Calculated properties

Rb2MnSe2 (Ibam, orthorhombic) by HSE06 -> calculated min. direct gap 3.14 eV, crystal density 3.78 g/cm^3
SrVMnB6 (Imm2, orthorhombic) by r2SCAN -> crystal density 4.86 g/cm^3, decomposition energy ΔE_d (compound minus competing phases) 118 meV per atom, cohesive energy per atom 5.67 eV/atom, density of states at the Fermi level 0.33 per eV per atom
RbV2SbO8 (C2/m, monoclinic), non-spin-polarized by r2SCAN -> formation energy per atom -2.26 eV/atom
lithium indium sulfide (R32, rhombohedral) by PBE -> magnetic moment per atom 0.00 μB per atom
LiAlSiS4 (I-4) by HSEsol -> magnetic moment per atom 0.00 μB per atom
Zr4NiP (P4/mcc, tetragonal) by r2SCAN -> formation energy per atom -0.70 eV/atom
K10Na5Al5H26 (Imm2, orthorhombic) by r2SCAN -> atomic volume 14.4 Å³/atom
ThCI (C2/m, monoclinic) by r2SCAN+rVV10 -> magnetic moment per atom 0.00 μB per atom
CaAuP (P-6m2) by r2SCAN -> atomic volume 21.0 Å³/atom; vs experiment: CaAuP (P63/mmc): volume = 20.47 Å³/atom (diffraction)
MnCN2 (Pnnm) by r2SCAN -> ferromagnetic stabilization energy relative to the lowest competing magnetic order -71 meV per magnetic atom
La3RhAu5 (P-62m, hexagonal) by r2SCAN -> calculated E_g 0.00 eV
KCuAlF6 (P4mm) by a learned potential, harmonic, on a structure that the potential relaxed and DFT didn't -> lowest zone-center optical phonon frequency (MLIP, imaginary shown as negative) 71 cm^-1, highest Γ-point phonon frequency without LO-TO splitting (machine-learning potential) 764 cm^-1, phonon ω_min over cell-doubling q (ML potential, < 0 if imaginary) 26 cm^-1, MLIP minimum phonon frequency ω_min (negative if imaginary, otherwise 0) 0 cm^-1, upper limit of the phonon spectrum predicted by an ML potential 815 cm^-1, mean phonon frequency ⟨ω⟩ (MLIP) 301 cm^-1
TiMnCo2Sb2 (I-42d, tetragonal) by PBE -> largest atomic magnetic moment 3.30 μB, μ_0M_s 0.35 T, magnitude of the spin polarisation P at the Fermi energy 100 %, ferromagnetic stabilization energy relative to the lowest competing magnetic order 62 meV per magnetic atom
La3YN2Te3 (Cm, monoclinic) by r2SCANh -> formation energy per atom -1.93 eV/atom
NaMn2HO2 (Cc, monoclinic) by a test of r2SCAN's magnetic order (no splitting calculated) -> average altermagnetic splitting ⟨ΔE⟩ from HSE06 0.000 eV
tin(II) fluoride (C2/c, monoclinic) by HSE06+D3 -> atomic volume 17.4 Å³/atom; vs experiment: SnF2 (P212121): volume = 18.11 Å³/atom (diffraction)